First-principles data

compound & symmetry & case & functional & V/N [Å³/atom] & experiment \\
\hline
Si$_2$GeSn & P3m1, trigonal & biaxial ε$_∥$ = +3%, (0001) plane & r2SCAN meta-GGA & 25.5 & - \\
LaYAl$_2$O$_6$ & P4/mmm, tetragonal & +0.8% [001] uniaxial strain & SevenNet-l3i5 (machine-learned potential) & 10.7 & - \\
CaTiO$_2$S & P4/mmm, tetragonal & - & DFT (PBEsol) & 14.5 & - \\
ZrSi$_4$C$_3$Ge$_2$ & P3m1, trigonal & - & MACE-MPA-0 (machine-learned potential) & 14.2 & - \\
Sn$_4$Cd$_2$Se$_3$Te$_3$ & P2/m, monoclinic & 4 GPa & r2SCAN meta-GGA & 26.7 & - \\
cubic perovskite BaZrO$_3$ & - & - & DFT (PBEsol) & 14.7 & volume = 14.73 Å³/atom (diffraction) \\
Al$_2$O$_3$ & R3m, rhombohedral & - & PBE+D3(BJ) & 9.1 & Al2O3 (R-3c): volume = 8.48 Å³/atom (diffraction) \\
LiInO$_2$ & I4$_1$/amd, tetragonal & biaxial ε$_∥$ = -2.4%, (001) plane & DFT (PBEsol) & 10.9 & - \\
WMoSe$_6$ & P4/mmm, tetragonal & - & PET-OMAD-S (machine-learned potential) & 29.1 & - \\
Ga$_2$TeSe & P3m1, trigonal & - & PBE+D3(BJ) & 27.2 & - \\
SnGe$_3$SeTe$_3$ & Cm, monoclinic & biaxial ε$_∥$ = -2%, (001) plane & SevenNet-0 (machine-learned potential) & 28.0 & - \\
orthorhombic Ba$_2$In$_2$O$_5$ & - & +2% [100] uniaxial strain & DFT (PBEsol) & 16.9 & unstrained Ba2In2O5 (Ima2): volume = 16.97 Å³/atom (diffraction) \\
NaLiC$_2$ & Imm2, orthorhombic & - & DFT (PBE) & 15.4 & - \\
YLiOTe & P3m1 & - & MACE-MPA-0 (machine-learned potential) & 21.2 & - \\
RuFe$_3$Pb$_4$ & R3, rhombohedral & - & DFT (PBEsol) & 18.8 & - \\
CdHgS2 & P-4m2 & -0.75% biaxial strain in the (001) plane & MACE-MPA-0 (machine-learned potential) & 26.6 & - \\